- B2 RuAl (space group Pm-3m), biaxially strained by -0.75% in the (111) plane: PBE average DOS within approximately ±0.2 eV of the Fermi level 0.801 states/eV per atom, mean magnitude of the group velocity on the Fermi surface 5.502 10⁵ m/s, intraband plasma frequency ω_p (isotropic average) 7.785 eV, basal-plane Drude plasma energy ħω_p 7.817 eV, c-axis Drude plasma frequency 7.721 eV, direction-averaged ρλ 5.577 10⁻¹⁶ Ω m²
- CdCo2Ge (space group Fm-3m): LDA average DOS within approximately ±0.2 eV of the Fermi level 0.894 states/eV per atom, mean magnitude of the group velocity on the Fermi surface 2.470 10⁵ m/s, max. atomic spin moment m_s 0.000 Bohr magnetons, spin polarization near E_F 18.97 %
- Pt2CuAl (space group P4/mmm): PBEsol average DOS within approximately ±0.2 eV of the Fermi level 0.192 states/eV per atom, mean magnitude of the group velocity on the Fermi surface 6.226 10⁵ m/s, Voigt–Reuss–Hill shear modulus 93.54 GPa, Young's modulus (Voigt–Reuss–Hill average) 246.1 GPa, C11 331.6 GPa, C12 159.5 GPa
- RuMo (space group P-3m1): PBEsol average DOS within approximately ±0.2 eV of the Fermi level 0.882 states/eV per atom, mean magnitude of the group velocity on the Fermi surface 4.448 10⁵ m/s
- LaAl2Ga2 (space group P-3m1): r²SCAN average DOS within approximately ±0.2 eV of the Fermi level 0.447 states/eV per atom, intraband plasma frequency ω_p (isotropic average) 4.429 eV, basal-plane Drude plasma energy ħω_p 4.397 eV, c-axis Drude plasma frequency 4.492 eV, direction-averaged ρλ 16.89 10⁻¹⁶ Ω m², basal-plane ρλ 16.63 10⁻¹⁶ Ω m²
- ZnIn2 (space group Fm-3m): PBE average DOS within approximately ±0.2 eV of the Fermi level 0.374 states/eV per atom, mean magnitude of the group velocity on the Fermi surface 13.08 10⁵ m/s, Voigt–Reuss–Hill shear modulus 13.37 GPa, Young's modulus (Voigt–Reuss–Hill average) 36.41 GPa, C11 62.12 GPa, C12 34.46 GPa
- W3Nb (space group Pm-3m): LDA average DOS within approximately ±0.2 eV of the Fermi level 1.387 states/eV per atom, mean magnitude of the group velocity on the Fermi surface 3.654 10⁵ m/s
- TiNbSiGe (space group Cmm2): rev-vdW-DF2 average DOS within approximately ±0.2 eV of the Fermi level 0.514 states/eV per atom, mean magnitude of the group velocity on the Fermi surface 4.028 10⁵ m/s
- ZrIr2Zn (space group Fm-3m): LDA average DOS within approximately ±0.2 eV of the Fermi level 0.119 states/eV per atom
- Heusler LiIrGa2: PBEsol average DOS within approximately ±0.2 eV of the Fermi level 0.384 states/eV per atom, mean magnitude of the group velocity on the Fermi surface 8.204 10⁵ m/s, Voigt–Reuss–Hill shear modulus 43.35 GPa, Young's modulus (Voigt–Reuss–Hill average) 117.9 GPa, C11 158.3 GPa, C12 130.6 GPa
- Ru2GeSi (space group Fm-3m): PBE average DOS within approximately ±0.2 eV of the Fermi level 0.157 states/eV per atom, mean magnitude of the group velocity on the Fermi surface 8.872 10⁵ m/s
- NiTi2 (space group P-3m1): LDA average DOS within approximately ±0.2 eV of the Fermi level 1.091 states/eV per atom, mean magnitude of the group velocity on the Fermi surface 3.149 10⁵ m/s
- TiWRuIr (space group P4mm), keeping the TiWRuCu lattice: PBEsol average DOS within approximately ±0.2 eV of the Fermi level 1.080 states/eV per atom, mean magnitude of the group velocity on the Fermi surface 2.708 10⁵ m/s, intraband plasma frequency ω_p (isotropic average) 4.245 eV, basal-plane Drude plasma energy ħω_p 4.896 eV, c-axis Drude plasma frequency 2.477 eV, direction-averaged ρλ 10.42 10⁻¹⁶ Ω m²
- AuCd-type MoIr: r²SCAN average DOS within approximately ±0.2 eV of the Fermi level 0.662 states/eV per atom, mean magnitude of the group velocity on the Fermi surface 5.857 10⁵ m/s
- Hf2CSn MAX phase (space group P6_3/mmc): PW91 average DOS within approximately ±0.2 eV of the Fermi level 0.381 states/eV per atom
- LaC2 (space group I4/mmm), keeping the CaC2 lattice: PBE average DOS within approximately ±0.2 eV of the Fermi level 0.311 states/eV per atom, mean magnitude of the group velocity on the Fermi surface 7.656 10⁵ m/s
- AgCu2Ge (space group Fm-3m): LDA (VWN) average DOS within approximately ±0.2 eV of the Fermi level 0.235 states/eV per atom, mean magnitude of the group velocity on the Fermi surface 9.729 10⁵ m/s
- B1 NbC, biaxially strained by -0.8% in the (001) plane: PBE+SOC average DOS within approximately ±0.2 eV of the Fermi level 0.353 states/eV per atom, mean magnitude of the group velocity on the Fermi surface 8.215 10⁵ m/s
- Sc2BGe2 (space group I4/mmm): rSCAN average DOS within approximately ±0.2 eV of the Fermi level 0.486 states/eV per atom
- LaPt2B2C (space group I4/mmm): r²SCAN average DOS within approximately ±0.2 eV of the Fermi level 0.337 states/eV per atom, intraband plasma frequency ω_p (isotropic average) 4.893 eV, basal-plane Drude plasma energy ħω_p 4.687 eV, c-axis Drude plasma frequency 5.281 eV, direction-averaged ρλ 12.85 10⁻¹⁶ Ω m², basal-plane ρλ 14.14 10⁻¹⁶ Ω m²
- ZrN (space group Fm-3m), on the lattice of ZrC: PBEsol average DOS within approximately ±0.2 eV of the Fermi level 0.357 states/eV per atom, mean magnitude of the group velocity on the Fermi surface 9.697 10⁵ m/s, intraband plasma frequency ω_p (isotropic average) 8.414 eV, direction-averaged ρλ 6.917 10⁻¹⁶ Ω m²; vs experiment: ZrN (Fm-3m): plasma energy 7.66 eV (film, 295 K, Drude-Lorentz fit to published optical spectra)
- CaGaN (space group P4/nmm): BLYP average DOS within approximately ±0.2 eV of the Fermi level 0.148 states/eV per atom
- Y2C (space group R-3m): PBE average DOS within approximately ±0.2 eV of the Fermi level 0.912 states/eV per atom, mean magnitude of the group velocity on the Fermi surface 2.187 10⁵ m/s
- Ti2CIn (space group P6_3/mmc): PBE average DOS within approximately ±0.2 eV of the Fermi level 0.316 states/eV per atom